Crystal	Symmetry	Case	measured	Theory	Remark	Result
ilmenite CdSnO₃	#148	-2.4% uniaxial deformation along [11̄00]	unstrained CdSnO3 (ilmenite, R-3): band gap = 3.07 eV	evGW@r2SCAN	-	theoretical smallest valence-to-conduction band gap at the same k-point 3.135 eV
InGa₃S₄	#160	-	-	rev-vdW-DF2	-	theoretical smallest valence-to-conduction band gap at the same k-point 1.027 eV
monoclinic AgCNS	-	-3% uniaxial deformation along [100]	-	GGA-PBEsol	doubtful: it relaxed to a cell whose proportions differ from the given one's by over 8%	theoretical smallest valence-to-conduction band gap at the same k-point 2.504 eV
HfV3O6	R-3	-1.6% biaxial strain in the (0001) plane	-	r²SCAN	-	theoretical smallest valence-to-conduction band gap at the same k-point 1.435 eV
C₁₄H₈Se₂	#14	biaxial ε∥ = +1%, (100) plane	-	B3PW91	-	theoretical smallest valence-to-conduction band gap at the same k-point 3.602 eV
SiSe₂	#72	+0.75% uniaxial deformation along [100]	-	SCAN0	-	theoretical smallest valence-to-conduction band gap at the same k-point 4.010 eV
MgV₂O₂F₈	#12	-	-	HSE06+D3	-	theoretical smallest valence-to-conduction band gap at the same k-point 5.491 eV
RbKSc₂P₂O	#107	-	-	HSE	-	theoretical smallest valence-to-conduction band gap at the same k-point 0.865 eV
KNbO₃	#221	[001] axis strained by +1%, remaining dimensions unchanged	-	HISS	-	theoretical smallest valence-to-conduction band gap at the same k-point 4.265 eV; median energy of optical excitations 7.454 eV
CdAl4Sb4Se	R3m	-	-	HSE	-	theoretical smallest valence-to-conduction band gap at the same k-point 1.561 eV
C4H10F4SiS2	P21/c	-	-	GW (G0W0 from r2SCAN)	-	theoretical smallest valence-to-conduction band gap at the same k-point 8.510 eV
beta-Ga2Se3	Cc	+2% uniaxial strain along [001]	unstrained Ga2Se3 (Cc): band gap = 2.28 eV (optical absorption edge)	GGA-PBEsol	-	theoretical smallest valence-to-conduction band gap at the same k-point 1.031 eV
HgCdSe₂	#156	-	-	B1WC	-	theoretical smallest valence-to-conduction band gap at the same k-point 0.444 eV
GeSi12C	R3m	+0.5% biaxial strain in the (0001) plane	-	GFN1-xTB (tight binding)	doubtful: the gap is so narrow that the bands may be crossed or inverted	theoretical smallest valence-to-conduction band gap at the same k-point 0.285 eV
CdPb4S3Se2	I4/mmm	-	-	HISS+SOC	-	theoretical smallest valence-to-conduction band gap at the same k-point 0.978 eV
anatase-type ZrO₂	#141	-	ZrO2 (monoclinic, P21/c): smallest direct gap = 5.3 eV (electron energy loss spectroscopy)	HSE	-	theoretical smallest valence-to-conduction band gap at the same k-point 5.811 eV
MoO₃	#63	+0.5% uniaxial deformation along [010]	MoO3 (orthorhombic alpha-MoO3, Pnma): smallest direct gap = 3.2 eV (nanostructure, diffuse reflectance spectroscopy)	HSE	-	theoretical smallest valence-to-conduction band gap at the same k-point 1.923 eV
SrAg₂S₂	#164	-	-	HSE	-	theoretical smallest valence-to-conduction band gap at the same k-point 1.789 eV
C₂₂H₁₂N₂O₂S	#2	pressurized to 4 GPa	-	rVV10	-	theoretical smallest valence-to-conduction band gap at the same k-point 0.584 eV
CdHg₂ZnTe₄	#82	biaxial ε∥ = -0.8%, (001) plane	-	HSE	-	theoretical smallest valence-to-conduction band gap at the same k-point 0.803 eV; strain energy 0.710 meV/atom; avg. in-plane stress (+ = tension) -0.386 GPa
Ag2Zn2AlGaS6	P1	-	-	DD-RSH-CAM+SOC	-	theoretical smallest valence-to-conduction band gap at the same k-point 2.729 eV
SrMg₂P₂	#139	-	-	r²SCAN	-	theoretical smallest valence-to-conduction band gap at the same k-point 1.720 eV
SnGeSe₂	#6	[010] axis strained by +1.5%, remaining dimensions unchanged	-	HSE06@PBE	-	theoretical smallest valence-to-conduction band gap at the same k-point 1.402 eV
H₃Se₂	#1	pressurized to 1 GPa	-	HSE06+D3	-	theoretical smallest valence-to-conduction band gap at the same k-point 3.897 eV